zinc-blende gallium arsenide | PET-OMat-S (machine-learned potential) | mean atomic volume: 23.8 Å³ per atom; vs measured: volume = 22.59 Å³/atom (diffraction)
tetragonal magnesium boron nitride (P4/mmm), +3% biaxial strain in the (001) plane | LDA | mean atomic volume: 11.1 Å³ per atom; vs measured: unstrained Mg3BN3 (P63/mmc): volume = 12.46 Å³/atom (diffraction)
rhombohedral ordered In₀.₂Al₀.₈P (R3m), at 4.5 GPa | PET-OMAD-S (machine-learned potential) | mean atomic volume: 20.3 Å³ per atom
monoclinic Au1 Cl2 I1 K4 (P2/m) | GGA-PBEsol | mean atomic volume: 34.8 Å³ per atom
orthorhombic Al2 Fe1 Y1 (Cmcm) | PET-OMat-S (machine-learned potential) | mean atomic volume: 17.8 Å³ per atom
hexagonal In1 Mg1 Zn1 (P6̄2m) | PET-OMAD-S (machine-learned potential) | mean atomic volume: 19.7 Å³ per atom
monoclinic Ag2 Ge1 S2 Se2 Zn1 (C2) | LDA | mean atomic volume: 21.8 Å³ per atom
monoclinic Mg3 S2 Se1 Te3 Zn3 (Cm), +1% uniaxial strain along [010] | GGA-PBEsol | mean atomic volume: 26.0 Å³ per atom
tetragonal Ac1 Ag1 O1 Te1 (P4/nmm) | MS2 | mean atomic volume: 22.9 Å³ per atom
orthorhombic ordered Hg₀.₂₅Zn₀.₇₅Te (Amm2) | CHGNet 0.3.0 (machine-learned potential) | mean atomic volume: 31.2 Å³ per atom
rock-salt SnTe (Fm-3m) | GGA-PBEsol | mean atomic volume: 31.0 Å³ per atom; vs measured: volume = 31.55 Å³/atom (diffraction)
Hf6N2O (P-31m), at 2.5 GPa | MACE-MPA-0 (machine-learned potential) | mean atomic volume: 15.2 Å³ per atom
rhombohedral Ir1 Ru3 Sc2 (R3̄m) | GGA-PBEsol | mean atomic volume: 16.0 Å³ per atom
pyrochlore lanthanum hafnate (Fd3̄m) | SCAN+rVV10 | mean atomic volume: 13.9 Å³ per atom
GeSi11C2 (R3m), -0.8% uniaxial strain along [0001] | r²SCAN+rVV10 | mean atomic volume: 17.3 Å³ per atom
tetragonal C1 Cr2 La1 Si2 (P4/mmm), -0.5% uniaxial strain along [001] | r²SCAN | mean atomic volume: 14.4 Å³ per atom
trigonal calcium nitride (P3̄m1), -2.4% biaxial strain in the (10-10) plane | SOGGA | mean atomic volume: 16.6 Å³ per atom
orthorhombic Ni2 Sn1 Y2 (Immm) | r²SCAN+rVV10 | mean atomic volume: 19.6 Å³ per atom
rhombohedral Ba1 La2 O6 Sn1 (R3) | HSEsol+SOC | mean atomic volume: 16.4 Å³ per atom
hexagonal Mg5 Y1 (P6/mmm) | r²SCAN+SOC | mean atomic volume: 25.0 Å³ per atom
monoclinic Cd3 S2 Te1 (C2) | GGA-PBEsol | mean atomic volume: 24.2 Å³ per atom
tetragonal Pt5 Sb1 Zr1 (P4/mmm) | mBEEF | mean atomic volume: 17.1 Å³ per atom
marcasite-type RuAs2 (Pnnm) | r²SCAN | mean atomic volume: 16.9 Å³ per atom; vs measured: volume = 16.61 Å³/atom (diffraction)
rhombohedral O8 Pt3 (R3̄) | SevenNet-0 (machine-learned potential) | mean atomic volume: 11.0 Å³ per atom
orthorhombic Ga1 Hf2 Zn3 (Pmm2) | r²SCAN | mean atomic volume: 16.5 Å³ per atom
Cs2CuAuCl6 (I4/mmm) | MACE-MPA-0 (machine-learned potential) | mean atomic volume: 30.5 Å³ per atom
cubic Ag1 Ru1 Zn2 (Fm3̄m) | GGA-PBEsol | mean atomic volume: 13.9 Å³ per atom
tetragonal Ga4 Mn1 Re3 Si4 (I4mm) | HISS | mean atomic volume: 13.1 Å³ per atom
monoclinic S5 Se1 Sn3 (Cm) | rVV10 | mean atomic volume: 24.2 Å³ per atom
hexagonal La1 Si3 Ti1 (P6₃/mmc) | LDA | mean atomic volume: 18.3 Å³ per atom
trigonal Au2 Mg6 Pd1 (P3̄m1) | r²SCAN+SOC | mean atomic volume: 18.1 Å³ per atom
tetragonal ordered HgSe₀.₅Te₀.₅ (I4̄2d) | r²SCAN | mean atomic volume: 32.4 Å³ per atom